DFT results

| Compound | Space group | System | Method | Remark | Result | measured |
|---|---|---|---|---|---|---|
| TaVSi2As2 | P4mm | - | r²SCAN | - | unit-cell parameter a 3.446 Å; lattice parameter c 7.668 Å; theoretical density 7.985 g/cc; mean nearest-neighbor separation 2.559 Å; shortest bond length from V to its first coordination sphere 2.544 Å; longest V bond length in the first coordination shell 2.695 Å | - |
| chromium germanide CrGe$_{2}$ | P6$_{2}$22, no. 180 | - | LC-ωPBE | - | computed bandgap 5.24 eV | - |
| calcium magnesium oxide CaMgO$_{4}$ | P$\bar{1}$, no. 2 | ordered, space group P$\bar{1}$, 58% unlike pairs | MACE-MPA-0 (machine-learned potential) | - | shear sound speed (polycrystalline) 3.773 km/s; θ$_{D}$^el 556.1 K | - |
| indium(III) hydride | R$\bar{3}$c, no. 167 | external pressure of 10 GPa | GGA-PBEsol | - | density of states within about 0.2 eV of the Fermi energy 0.037 states/eV per atom | - |
| C$_{18}$Br$_{2}$F$_{10}$N$_{2}$S$_{2}$ | P2$_{1}$/c, no. 14 | external pressure of 4 GPa | r²SCAN+D3(BJ)-ATM | - | volume 11.9 A^3/atom | C18Br2F10N2S2 (P21/c) at ambient pressure: volume 14.10 Å³/atom (110 K, diffraction) |
| molybdenum(IV) selenide | C2/m, no. 12 | ε$_{biax}$ = +2.25% in the (100) plane | r²SCAN+rVV10 | - | unit-cell parameter a 13.52 Å; lattice parameter b 3.369 Å; lattice parameter c 6.066 Å; theoretical density 6.631 g/cc; mean nearest-neighbor separation 2.545 Å; shortest bond length from Mo to its first coordination sphere 2.509 Å | unstrained MoSe2 (hexagonal, P63/mmc): density 6.9 g/cm³ (298 K) |
| Ti3Sn | Pm-3m | - | DFT-LDA | doubtful | mean Fermi speed 1.960 10⁵ m/s | - |
| vanadium chromium germanide V$_{3}$Cr$_{3}$Ge$_{2}$ | Pmm2, no. 25 | strained +3% in shear between [010] and [001] | GGA-PBEsol | - | density of states within about 0.2 eV of the Fermi energy 0.477 states/eV per atom; energy relative to the unstrained structure 4.119 meV atom⁻¹; shear stress 3.610 GPa | - |
| α-KrF2 | I4/mmm | at 1 GPa | GLLB-SC | doubtful: the differences between the cells may be largely numerical noise or rounding | effective mass of electrons 1.55 m_0 | - |
| trilithium vanadate | I$\bar{4}$3m, no. 217 | - | GGA-PBEsol | - | polycrystalline shear modulus in the Voigt-Reuss-Hill approximation 69.75 GPa; Young's modulus E in the Hill approximation 168.8 GPa; single-crystal elastic constant C11 156.7 GPa; single-crystal elastic constant C12 67.35 GPa; single-crystal elastic constant C44 94.03 GPa | - |
| Co$_{7}$PdNi$_{2}$ intermetallic | P3m1, no. 156 | - | r²SCAN | - | magnetization M 1.45 μB per atom | - |
| sodium beryllium arsenide NaBeAs | P6$_{3}$/mmc, no. 194 | ε$_{biax}$ = +1% in the (10$\bar{1}$0) plane | PET-OMAD-S (machine-learned potential) | - | volume 18.9 A^3/atom | unstrained NaBeAs (P63/mmc): volume 18.85 Å³/atom (diffraction) |
| La3Pt2N3P2 | I4/mmm | - | HSE | - | computed bandgap 0.00 eV | - |
| orthorhombic sodium borofluoride | - | - | DFT-LDA | - | formation energy from the elements -3.13 eV atom⁻¹ | formation enthalpy -1844.7 kJ/mol (298 K) |
| barium zinc oxide Ba$_{2}$ZnO$_{3}$ | Immm, no. 71 | - | r²SCAN | - | computed direct gap E$_{g}$,dir 1.241 eV | - |
| C14H8Se2 | P21/c | -1% biaxial strain in the (100) plane | GW (G0W0 from r²SCAN) | - | computed direct gap E$_{g}$,dir 4.102 eV | - |